compound, space group, case, theory, electron band mass [m_e], experiment
triclinic AlScGa4In2Se12, P1, under biaxial strain of -1.5% in the (010) plane, DFT (PBEsol), 0.17, -
Zn3InGaO6, R3m, at 12 GPa, WC, 0.20, Zn3InGaO6 (R-3m) at ambient pressure: electron mass = 0.2 m_e (Seebeck coefficient against carrier density)
tetragonal CuLaOTe, P4/nmm, -, DFT (r2SCAN), 0.44, -
monoclinic Zr3GeO8, P2/m, -, SCAN, 0.60, -
rhombohedral ScLu2YO6, R3, under biaxial strain of +1% in the (11-20) plane, LAK, 0.55, -
rhombohedral Al2Zn2CdO6, R3m, -, DFT (r2SCAN), 0.38, -
orthorhombic Ti2HfBa3O9, Amm2, uniaxial strain ε = -2.4% along [001], DFT (r2SCAN), 1.68, -
tetragonal Ga3PAs2, I-4m2, keeping the Al3PAs2 lattice, PW91, 0.04, -